Relaxed structures from a DFT study of B on In's site in InN (P63mc); B relaxed off the site

They can include metastable forms, forms that only their symmetry keeps from distorting, and reference structures, such as a clean host or a free molecule. Many lattices were held, and may come from another functional.

A supercell with the defect (1 B, 35 In and 36 N atoms, charge +1, net moment 1 μB), relaxed in r2SCAN:
72
Lattice="10.6553 0 0 5.3277 9.2278 0 0 0 11.4581" pbc="T T T"
In 3.507 2.101 0.005
In 8.917 5.017 0.012
In 12.453 5.061 0.004
In 7.027 8.289 0.012
B 11.15 2.336 0.196
N 10.798 2.133 1.679
N 7.119 2.068 2.14
N 14.231 8.206 2.14
N 3.586 2.075 2.163
N 5.356 5.142 2.157
N 8.902 5.128 2.161
N 12.47 5.143 2.162
N 7.116 8.221 2.162
N 10.659 8.204 2.16
In 8.96 1.071 2.658
In 1.784 1.058 2.773
In 10.687 4.092 2.772
In 5.343 1.022 2.857
In 3.584 4.12 2.875
In 7.124 4.115 2.865
In 5.35 7.187 2.865
In 8.883 7.179 2.864
In 12.436 7.191 2.857
N 8.908 1.042 4.87
N 1.759 1.043 4.953
N 5.312 1.024 5.027
N 3.559 4.105 5.047
N 7.124 4.112 5.035
N 10.662 4.078 4.952
N 5.347 7.19 5.034
N 8.864 7.168 5.048
N 12.422 7.164 5.027
In 7.117 2.04 5.65
In 14.205 8.219 5.65
In 3.527 2.047 5.722
In 10.647 2.046 5.686
In 5.341 5.135 5.717
In 8.915 5.111 5.739
In 12.416 5.107 5.722
In 7.108 8.241 5.739
In 10.647 8.198 5.719
N 7.058 2.036 7.833
N 14.172 8.17 7.833
N 3.479 2.039 7.917
N 10.592 2.014 7.852
N 5.338 5.132 7.888
N 8.931 5.087 7.95
N 12.384 5.069 7.917
N 10.626 8.185 7.893
N 7.095 8.266 7.95
In 8.827 0.994 8.504
In 5.281 1.014 8.55
In 3.56 4.106 8.567
In 7.106 4.08 8.552
In 12.398 7.143 8.55
In 5.311 7.19 8.552
In 8.855 7.163 8.606
In 1.683 1.09 8.695
In 10.665 3.988 8.695
N 8.526 0.821 10.631
N 5.213 0.999 10.736
N 3.595 4.126 10.741
N 7.121 4.086 10.729
N 12.352 7.091 10.736
N 5.323 7.199 10.73
N 8.814 7.139 10.789
N 1.443 1.338 10.959
N 10.759 3.655 10.958
In 6.978 2.068 11.444
In 5.37 5.151 11.44
In 14.16 8.085 11.444
In 10.605 8.173 11.448

A supercell with the defect (1 B, 95 In and 96 N atoms, charge +1, net moment 1 μB), relaxed in r2SCAN:
192
Lattice="14.2071 0 0 7.1036 12.3037 0 0 0 17.1871" pbc="T T T"
In 3.528 2.102 0.013
In 12.492 4.991 0.019
In 16.015 5.082 0.014
In 8.791 11.399 0.018
B 14.709 2.342 0.205
N 14.352 2.135 1.683
N 10.679 2.066 2.138
N 19.559 11.291 2.138
N 3.584 2.073 2.169
N 7.12 2.055 2.158
N 5.354 5.142 2.16
N 8.894 5.134 2.155
N 12.452 5.116 2.168
N 16.018 5.143 2.169
N 7.117 8.212 2.155
N 10.666 8.209 2.152
N 14.216 8.205 2.163
N 17.771 8.214 2.158
N 8.881 11.302 2.168
N 12.438 11.285 2.163
N 15.987 11.281 2.151
In 12.517 1.075 2.668
In 8.898 1.024 2.847
In 1.783 1.062 2.78
In 14.242 4.089 2.78
In 12.44 7.178 2.846
In 10.66 10.26 2.846
In 17.767 10.27 2.847
In 5.347 1.027 2.863
In 3.588 4.122 2.869
In 7.122 4.107 2.858
In 10.663 4.112 2.856
In 5.341 7.191 2.858
In 8.891 7.184 2.856
In 15.993 7.194 2.863
In 7.116 10.255 2.855
In 14.21 10.255 2.857
N 12.486 1.058 4.875
N 5.338 1.03 5.031
N 8.897 1.032 5.016
N 1.772 1.05 4.955
N 3.569 4.112 5.031
N 7.117 4.108 5.029
N 10.667 4.109 5.019
N 14.226 4.087 4.956
N 5.339 7.186 5.029
N 8.89 7.184 5.028
N 12.439 7.181 5.018
N 15.991 7.185 5.031
N 7.116 10.261 5.018
N 10.662 10.26 5.018
N 14.211 10.256 5.029
N 17.772 10.267 5.016
In 10.696 2.048 5.666
In 3.555 2.057 5.702
In 7.117 2.056 5.718
In 14.219 2.058 5.708
In 5.342 5.136 5.73
In 8.893 5.133 5.723
In 12.455 5.125 5.691
In 15.989 5.127 5.702
In 7.115 8.213 5.723
In 10.666 8.21 5.723
In 14.211 8.205 5.725
In 17.77 8.213 5.718
In 8.889 11.301 5.69
In 12.435 11.282 5.725
In 15.989 11.283 5.711
In 19.551 11.316 5.665
N 10.665 2.047 7.85
N 19.537 11.288 7.85
N 7.099 2.05 7.891
N 14.206 2.05 7.876
N 3.545 2.052 7.877
N 5.325 5.125 7.903
N 8.887 5.127 7.897
N 12.442 5.124 7.867
N 15.981 5.12 7.878
N 7.107 8.209 7.896
N 10.661 8.206 7.899
N 14.204 8.196 7.9
N 17.756 8.199 7.891
N 8.883 11.289 7.866
N 12.424 11.279 7.9
N 15.978 11.275 7.882
In 1.776 1.026 8.581
In 5.318 1.028 8.586
In 8.883 1.026 8.559
In 12.428 1.024 8.573
In 3.545 4.097 8.591
In 7.107 4.101 8.582
In 10.67 4.098 8.568
In 14.208 4.102 8.581
In 5.329 7.181 8.582
In 8.884 7.18 8.587
In 12.429 7.166 8.594
In 15.981 7.167 8.586
In 7.108 10.267 8.568
In 10.644 10.258 8.594
In 14.202 10.25 8.582
In 17.761 10.256 8.559
N 8.861 1.02 10.736
N 12.414 1.016 10.747
N 17.745 10.241 10.736
N 1.764 1.027 10.754
N 5.3 1.029 10.767
N 3.539 4.094 10.777
N 7.104 4.1 10.756
N 10.669 4.104 10.753
N 14.203 4.09 10.754
N 5.326 7.179 10.756
N 8.882 7.179 10.762
N 12.423 7.153 10.778
N 15.972 7.152 10.767
N 14.19 10.244 10.758
N 7.112 10.264 10.752
N 10.63 10.259 10.777
In 7.087 2.047 11.437
In 10.633 2.048 11.422
In 14.192 2.042 11.43
In 5.325 5.126 11.439
In 8.884 5.125 11.436
In 7.104 8.208 11.436
In 17.747 8.191 11.437
In 15.971 11.272 11.43
In 19.521 11.261 11.422
In 3.524 2.045 11.482
In 12.446 5.106 11.491
In 15.964 5.107 11.482
In 10.656 8.204 11.461
In 14.199 8.193 11.451
In 8.868 11.302 11.491
In 12.418 11.277 11.451
N 7.064 2.045 13.616
N 10.608 2.042 13.595
N 14.15 2.017 13.6
N 5.327 5.126 13.615
N 8.883 5.123 13.614
N 7.103 8.207 13.614
N 10.661 8.205 13.646
N 14.191 8.183 13.628
N 17.734 8.171 13.616
N 19.504 11.241 13.595
N 12.406 11.273 13.628
N 15.956 11.263 13.609
N 3.484 2.039 13.677
N 12.478 5.072 13.695
N 15.939 5.074 13.677
N 8.855 11.345 13.694
In 12.383 0.997 14.234
In 5.289 1.02 14.309
In 8.839 1.01 14.292
In 3.561 4.106 14.316
In 7.104 4.097 14.301
In 10.648 4.085 14.303
In 12.428 7.146 14.334
In 15.959 7.147 14.309
In 5.324 7.179 14.301
In 8.875 7.174 14.303
In 14.181 10.238 14.305
In 17.726 10.226 14.292
In 7.086 10.255 14.302
In 10.627 10.266 14.334
In 1.682 1.091 14.434
In 14.218 3.986 14.434
N 12.133 0.853 16.369
N 5.256 1.029 16.488
N 8.815 1.007 16.47
N 3.59 4.124 16.485
N 7.124 4.102 16.477
N 10.673 4.094 16.475
N 12.444 7.081 16.515
N 15.95 7.115 16.488
N 5.338 7.194 16.477
N 8.888 7.182 16.476
N 14.167 10.231 16.483
N 17.709 10.206 16.47
N 7.105 10.272 16.476
N 10.578 10.313 16.515
N 1.451 1.349 16.698
N 14.325 3.659 16.698
In 7.056 2.055 17.175
In 10.561 2.071 17.171
In 5.364 5.148 17.177
In 8.898 5.138 17.172
In 7.122 8.214 17.172
In 10.66 8.206 17.17
In 14.192 8.178 17.183
In 17.738 8.159 17.174
In 19.504 11.186 17.171
In 12.402 11.279 17.183
In 15.949 11.259 17.167

A supercell with the defect (1 B, 35 In and 36 N atoms, charge +1, net moment 1 μB), relaxed in HSE06 with r2SCAN's correction to the forces for the k-mesh:
72
Lattice="10.6243 0 0 5.3121 9.2009 0 0 0 11.4247" pbc="T T T"
In 3.502 2.103 0.011
In 8.894 5.009 0.019
In 12.423 5.051 0.01
In 7.013 8.267 0.02
B 11.13 2.338 0.203
N 10.769 2.128 1.684
N 7.098 2.061 2.136
N 14.188 8.182 2.137
N 3.575 2.07 2.161
N 5.339 5.127 2.155
N 8.875 5.112 2.16
N 12.434 5.128 2.16
N 7.094 8.197 2.161
N 10.627 8.18 2.158
In 8.927 1.065 2.66
In 1.781 1.054 2.769
In 10.657 4.083 2.768
In 5.325 1.018 2.853
In 3.573 4.108 2.871
In 7.101 4.102 2.861
In 5.333 7.165 2.861
In 8.856 7.158 2.86
In 12.398 7.17 2.852
N 1.759 1.045 4.943
N 8.886 1.043 4.865
N 10.636 4.071 4.942
N 5.302 1.025 5.015
N 3.554 4.099 5.036
N 7.108 4.105 5.023
N 12.391 7.149 5.015
N 5.337 7.173 5.023
N 8.844 7.153 5.038
In 7.098 2.042 5.637
In 14.169 8.197 5.637
In 3.523 2.047 5.708
In 10.622 2.046 5.673
In 5.331 5.125 5.706
In 8.893 5.102 5.725
In 12.386 5.098 5.708
In 7.092 8.222 5.725
In 10.622 8.18 5.707
N 7.033 2.031 7.814
N 10.559 2.007 7.835
N 14.129 8.143 7.814
N 3.467 2.033 7.898
N 5.32 5.116 7.87
N 8.901 5.072 7.93
N 12.347 5.054 7.897
N 7.072 8.24 7.931
N 10.594 8.161 7.875
In 5.262 1.01 8.531
In 8.794 0.988 8.47
In 3.546 4.093 8.547
In 7.083 4.068 8.532
In 12.359 7.12 8.531
In 5.293 7.167 8.532
In 8.828 7.142 8.585
In 1.676 1.086 8.669
In 10.631 3.976 8.669
N 8.491 0.814 10.594
N 5.201 1.002 10.711
N 3.59 4.119 10.715
N 7.106 4.078 10.704
N 12.321 7.073 10.711
N 5.312 7.184 10.705
N 8.796 7.124 10.761
N 1.45 1.338 10.931
N 10.735 3.655 10.931
In 6.957 2.069 11.415
In 5.359 5.141 11.411
In 14.122 8.061 11.415
In 10.58 8.155 11.419

A supercell with the defect (1 B, 35 In and 36 N atoms, charge +1, net moment 1 μB), relaxed in PBEsol with r2SCAN's correction to the forces for the k-mesh:
72
Lattice="10.6145 0 0 5.3072 9.1924 0 0 0 11.4318" pbc="T T T"
In 3.499 2.099 0.013
In 8.888 5 0.016
In 12.409 5.047 0.011
In 7.003 8.266 0.017
B 11.102 2.327 0.195
N 10.754 2.123 1.679
N 7.088 2.059 2.134
N 14.173 8.172 2.134
N 3.569 2.065 2.163
N 5.332 5.12 2.157
N 8.865 5.107 2.159
N 12.419 5.122 2.161
N 7.087 8.188 2.16
N 10.615 8.171 2.158
In 8.926 1.067 2.649
In 1.771 1.053 2.773
In 10.643 4.072 2.772
In 5.323 1.017 2.855
In 3.567 4.103 2.875
In 7.094 4.096 2.861
In 8.846 7.15 2.863
In 5.325 7.159 2.861
In 12.388 7.164 2.854
N 1.758 1.044 4.946
N 8.879 1.043 4.855
N 10.627 4.067 4.945
N 5.298 1.026 5.019
N 3.55 4.094 5.039
N 7.102 4.101 5.025
N 8.836 7.146 5.04
N 12.381 7.143 5.018
N 5.332 7.168 5.024
In 7.1 2.038 5.643
In 14.157 8.198 5.643
In 3.519 2.045 5.714
In 10.608 2.042 5.68
In 5.326 5.121 5.708
In 8.886 5.096 5.732
In 12.373 5.093 5.714
In 7.085 8.215 5.732
In 10.612 8.172 5.711
N 7.03 2.025 7.819
N 10.546 2.003 7.836
N 14.115 8.139 7.818
N 3.462 2.028 7.902
N 12.333 5.048 7.901
N 5.314 5.11 7.871
N 8.894 5.066 7.934
N 7.065 8.233 7.934
N 10.582 8.152 7.877
In 5.26 1.008 8.538
In 8.79 0.988 8.521
In 7.075 4.063 8.539
In 12.349 7.115 8.537
In 5.287 7.16 8.539
In 3.542 4.088 8.553
In 8.818 7.134 8.592
In 1.672 1.083 8.684
In 10.619 3.97 8.684
N 8.542 0.848 10.625
N 5.198 0.999 10.713
N 3.584 4.114 10.718
N 7.095 4.073 10.708
N 12.307 7.069 10.713
N 5.304 7.175 10.709
N 8.783 7.116 10.767
N 1.442 1.334 10.935
N 10.719 3.647 10.934
In 6.98 2.051 11.412
In 5.353 5.136 11.421
In 10.568 8.147 11.426
In 14.108 8.087 11.411
